Calculated properties

Within DFT-PBEsol, Ba<sub>2</sub>GaFeO<sub>4</sub>F<sub>2</sub> (space group I4/mmm, #139) is found to have a density of states within about 0.2 eV of the Fermi level of 0.387 states/eV per atom, a spin polarisation near the Fermi level of -64.55 % and a largest spin moment on one atom of 3.455 μB.
Within PET-OMAD-S (machine-learned potential), TaNbN2 (space group P2/m) (at 12 GPa) is found to have a volume of 10 Å³/atom.
Within MACE-MPA-0 (machine-learned potential), Sb2V2P3Cl3 (space group Pmm2) (at 1.5 GPa) is found to have a volume of 22 Å³/atom.
Within SCAN, W2Ta2Se7Te (space group Pm) (remark: doubtful: it includes the strain energy of another functional's geometry) is found to have an energy of formation of -0.6 eV/atom.
CsSnI<sub>2</sub>Br (space group P4/mmm, #123) ((001) biaxial strain, ε = +1.6%) was studied in revPBE, where its mean in-plane stress, positive in tension equals 0.550 GPa.
Within PET-OMat-S (machine-learned potential), PbSi<sub>2</sub> (space group P3m1, #156) is found to have a volume of 26 Å³/atom.
Ga<sub>8</sub>P<sub>5</sub>As<sub>2</sub>Sb (space group R3m, #160) was studied in DFT-PBEsol, where its energy of formation equals -0.3 eV/atom.
Li<sub>4</sub>SnH<sub>4</sub> (space group I4/m, #87) was studied in DFT-PBE, where its calculated band gap equals 0.0 eV.
Within DFT-PBE, CaMgF<sub>4</sub> (space group Cmc2<sub>1</sub>, #36) (at a pressure of 4 GPa) is found to have a volume of 12 Å³/atom.
Experiment gives InTe (I4/mcm) a Debye temperature of 169 K (single crystal, calorimetric, T^3 term of the specific heat). Within PET-OMat-S (machine-learned potential), InTe (space group P63/mmc) is found to have an elastic Debye temperature of 171.7 K.
Within DFT-PBEsol, Na<sub>2</sub>NbAsO<sub>6</sub> (space group R32, #155) (remark: doubtful) is found to have a hole mass (harmonic mean over directions) of 1.997 m_e.
SnPb<sub>3</sub>SSe<sub>2</sub>Te (space group Fmm2, #42) was studied in DFT-HSE06 (remark: doubtful: it includes the strain energy of another functional's geometry), where its energy relative to the Pmmm order equals 9.258 meV/atom.
TaW<sub>5</sub>N<sub>6</sub> (space group Pm, #6) ((001) biaxial strain, ε = +0.8%) was studied in optB88-vdW, where its density of states within about 0.4 eV of the Fermi level equals 0.466 states/eV per atom.
CaTiAsI (space group Pmm2, #25) was studied in DFT-r2SCAN, where its net moment equals 0.5 μB/atom.
vanadium(IV) selenide (space group P-3m1, #164) (sheared by +4.5% between the [11-20] and [1-100] axes) was studied in PBE+D3(BJ), where its mean distance to the nearest neighbour equals 2.453 Å, its shortest distance from Se to its first shell of neighbours equals 2.453 Å and its longest distance from Se to its first shell of neighbours equals 2.490 Å.
Within CHGNet 0.3.0 (machine-learned potential), InCu3O2 (space group R-3m) (+1.2% biaxial strain in the (0001) plane) (remark: without LO-TO splitting) is found to have a top optical phonon of 503 cm-1.
PdAu (space group R-3m, #166) ((10-10) biaxial strain, ε = -1.5%) was studied in DFT-PBE, where its volume equals 17 Å³/atom.
A two-dimensional crystal of SnGeSSe<sub>3</sub> was studied in PW91 (remark: doubtful), where its ionization energy equals 6.1 eV.
Ti<sub>4</sub>CoAl<sub>7</sub> (space group Imm2, #44) ((001) biaxial strain, ε = -3%) was studied in EAM (force field), where its energy relative to the unstrained cell equals 9.932 meV/atom and its mean in-plane stress, positive in tension equals -3.347 GPa.
Experimentally, GaAs0.2Sb0.8 (alloy, F-43m) has a band gap of 0.68 eV (polycrystal, 300 K, optical). Ga<sub>5</sub>AsSb<sub>4</sub> (space group P4/mmm, #123) was studied in LAK, where its calculated band gap equals 0.0 eV.
Within PET-OMAD-S (machine-learned potential), ZrNb2Mo3N6 (space group P3m1) (remark: without LO-TO splitting) is found to have a top optical phonon of 599 cm-1.
Experiment gives Cu3AsS4 (Pmn21) a = 7.413, b = 6.44, c = 6.158 Å (diffraction, on the paper's own axes). Experiment gives unstrained Cu3AsS4 (orthorhombic, Pmn21) a density of 4.37 g/cm³ (experimental). Cu<sub>3</sub>AsS<sub>4</sub> (space group Pmn2<sub>1</sub>, #31) ((001) biaxial strain, ε = -1.5%) was studied in DFT-PBEsol, where its lattice constant a equals 7.223 Å, its lattice constant b equals 6.267 Å, its lattice constant c equals 6.145 Å, its density equals 4.702 g/cm³, its mean distance to the nearest neighbour equals 2.234 Å and its shortest distance from Cu to its first shell of neighbours equals 2.232 Å.
HfPtSSe<sub>3</sub> (space group P3m1, #156) (sheared by +4.5% between the [11-20] and [0001] axes) was studied in DFT (LDA), where its density of states within about 0.2 eV of the Fermi level equals 0.139 states/eV per atom.
Experiment gives SiO2 (phase not stated) a band gap of 9.0 eV (indirect). α-PbO2-type silicon dioxide was studied in DFT (LDA), where its calculated band gap equals 5.6 eV.
tungsten trisulphide (space group P4/nmm, #129) was studied in PET-OMAD-S (machine-learned potential) (remark: doubtful: it relaxed to a cell whose proportions differ from the given one's by over 8%), where its volume equals 28 Å³/atom.
L10 NiCu (space group P4/mmm) (+0.5% uniaxial strain along [110]) was studied in DFT (LDA), where its calculated band gap equals 0.0 eV.
B20 CoSi (space group P213) (at 4 GPa) was studied in GFN1-xTB (tight binding), where its volume equals 11 Å³/atom.
A two-dimensional crystal of W<sub>2</sub>Se<sub>3</sub>Te (uniaxial strain ε<sub>yy</sub> = +1.5%, y in-plane and ⊥ shortest lattice vector) was studied in HSE06@PBE, where its calculated smallest direct gap equals 2.004 eV.
Within DFT-PBEsol, BFN (space group P4/mmm, #123) (ε_[001] = +2.4%, uniaxial) (remark: not the ground state) is found to have a volume of 13 Å³/atom.
bcc gold was studied in PW91, where its mean Fermi velocity equals 13.68 10⁵ m/s, its elastic constant C11 equals 129.3 GPa, its elastic constant C12 equals 139.1 GPa and its elastic constant C44 equals 52.76 GPa.
Within DFT-PBEsol, a two-dimensional crystal of ZrAsBr (ΔL/L<sub>0</sub> = +2.4% along the in-plane direction orthogonal to a shortest lattice vector, other dimensions clamped) is found to have a calculated band gap of 1.6 eV.
Within PET-MAD-S 1.6 (machine-learned potential), RbNb<sub>2</sub>O<sub>5</sub> (space group Cmmm, #65) ((001) biaxial strain, ε = -2.25%) is found to have a volume of 12 Å³/atom.